## MoSi2-type Ti2Pd (space group I4/mmm), +0.75% shear strain between [100] and [001]
GGA-PBEsol results
density of states within about 0.2 eV of the Fermi level: 0.620 states/eV per atom
mean Fermi velocity: 4.234 10⁵ m/s
energy relative to the unstrained cell: 0.216 meV/atom
shear stress: 0.681 GPa

## La3In2Ga (space group #164), +1.6% biaxial strain in the (11-20) plane
GGA-PBEsol results
volume: 28.9 Å³ per atom

## KInI3 (space group #146)
TASK results
mean electron effective mass: 0.47 electron masses

## ordered TiCoCuIn0.5Al0.5 (space group #115)
SevenNet-l3i5 (machine-learned potential) results
remark: without LO-TO splitting
highest zone-center phonon frequency: 297 cm⁻¹

## TiNb2 (space group #63), -1% biaxial strain in the (100) plane
HSE results
volume: 17.3 Å³ per atom

## VNi5 (space group Cmmm)
N12 results
formation energy: -0.16 eV per atom

## AlNb2Mo (space group P4/mmm)
GGA-PBEsol results
formation energy: -0.15 eV per atom

## W2FeB2 (space group #127), +0.5% uniaxial strain along [001]
GGA-PBEsol results
remark: doubtful
magnetocrystalline anisotropy (positive for an easy axis): 0.102 meV/atom
magnetocrystalline anisotropy per volume (positive for an easy axis): 1.583 MJ/m³

## Cu2ZnI4 (space group #42)
MACE-MPA-0+D3(BJ) (machine-learned potential) results
elastic constant C44: 16.93 GPa
highest zone-centre vibration of the computed cell: 171.4 cm⁻¹
Poisson's ratio (Hill average): 0.295
longitudinal speed of sound in a polycrystal: 2.722 km/s
transverse speed of sound in a polycrystal: 1.466 km/s
elastic Debye temperature: 156.6 K

## Ge3Sb2Se3Te3 (space group #160)
r²SCAN+rVV10 results
volume: 27.1 Å³ per atom

## ordered Mg0.5Hg0.25Zn0.25Se0.75S0.25 (space group #8), at 3 GPa
r²SCAN results
mean electron effective mass: 0.18 electron masses

## CF4 (tetrafluoromethane) (space group #15), at 4 GPa
vdW-DF2 results
volume: 10.4 Å³ per atom
observed: CF4 (C2/c) at ambient pressure: volume 13.32 Å³/atom (diffraction)

## Co2AuSn (space group #123)
r²SCAN results
remark: doubtful: it relaxed to a cell whose proportions differ from the given one's by over 8%
net magnetic moment: 0.78 μB per atom

## Mg2Hf2Ti (space group I4/mmm)
PET-OMat-S (machine-learned potential) results
remark: without LO-TO splitting
highest zone-center phonon frequency: 233 cm⁻¹

## C18H10F3NO6S4 (space group P-1), at 1 GPa
HSE06+D3(BJ) results
remark: doubtful: the cell isn't fully relaxed
volume: 10.9 Å³ per atom
observed: C18H10F3NO6S4 (P-1) at ambient pressure: volume 11.74 Å³/atom (300 K, diffraction)

## VNb2Mo4 (space group R3m)
HSE results
volume: 16.2 Å³ per atom

## YRuIr (space group #74), -1.2% biaxial strain in the (001) plane
GGA-PBEsol results
energy relative to the unstrained cell: 3.787 meV/atom
mean in-plane stress, positive in tension: -2.832 GPa

## HfSnPt2S8 (space group P2/m), +1% biaxial strain in the (001) plane
r²SCAN+rVV10 results
longest distance from Hf to its first shell of neighbours: 2.575 Å
strain normal to the (001) plane: -1.197 %

## C10H10O4Te2 (space group #2), at 1.5 GPa
HSE06+D3 results
remark: doubtful: the cell may not be fully relaxed
mean electron effective mass: 1.18 electron masses

## YZnSn (space group #194)
GGA-PBEsol results
volume: 21.7 Å³ per atom

## MgTiCl6 (space group #148)
GGA-PBEsol results
density: 2.679 g/cm³
mean distance to the nearest neighbour: 2.356 Å
lattice constant a: 6.089 Å
lattice constant c: 16.50 Å
mean distance from the Cl site to its 2 nearest neighbours: 2.419 Å

## VW3Se8 (space group Pmm2)
PBEsol+DMFT results
calculated band gap: 0.00 eV

## ordered Sc0.375Ga0.125Al0.5N (space group #8), +2% biaxial strain in the (010) plane
evGW0@r²SCAN results
calculated smallest direct gap: 4.614 eV

## CuAl3As2S2 (space group #115)
GGA-PBEsol results
remark: without LO-TO splitting
highest zone-center phonon frequency: 431 cm⁻¹

## LaMn2 (space group #227)
vdW-DF results
remark: not the ground state
elastic constant C44: 16.08 GPa
largest spin moment on one atom: 3.163 μB
Poisson's ratio (Hill average): 0.296
longitudinal speed of sound in a polycrystal: 2.949 km/s
transverse speed of sound in a polycrystal: 1.587 km/s
elastic Debye temperature: 192.2 K

## SrMg2Ir4Si4 (space group #121), at 5 GPa
MS2 results
calculated band gap: 0.00 eV

## LaYNi4Ga2 (space group #187)
r²SCAN results
density of states within about 0.2 eV of the Fermi level: 0.607 states/eV per atom
shear modulus (Hill average): 35.89 GPa
Young's modulus (Hill average): 95.53 GPa
elastic constant C11: 188.3 GPa
elastic constant C12: 83.79 GPa
elastic constant C13: 56.56 GPa

## ordered Sc0.2In0.4Al0.4N (space group #160), R3m order with 40% unlike pairs
GGA-PBEsol results
calculated band gap: 1.21 eV

## BaSrSTe (space group R3m)
WC results
volume: 33.9 Å³ per atom

## α-quartz GeO2 (space group P3121), -0.75% uniaxial strain along [1-100]
HSE results
lattice constant a: 5.040 Å
lattice constant c: 5.700 Å
density: 4.140 g/cm³
mean distance to the nearest neighbour: 1.735 Å
shortest distance from Ge to its first shell of neighbours: 1.735 Å
longest distance from Ge to its first shell of neighbours: 1.741 Å
observed: unstrained GeO2 (trigonal, C8 type, P3121): a = 4.972, c = 5.684 Å; unstrained GeO2 (α-quartz type, P3121): density 4.228 g/cm³ (298 K)

## ZnMn2CrO6 (space group #146), +0.75% biaxial strain in the (0001) plane
CHGNet 0.3.0 (machine-learned potential) results
volume: 10.5 Å³ per atom

## AlSe (space group P63mc), on the lattice of GaSe
RS-DDH results
calculated smallest direct gap: 2.924 eV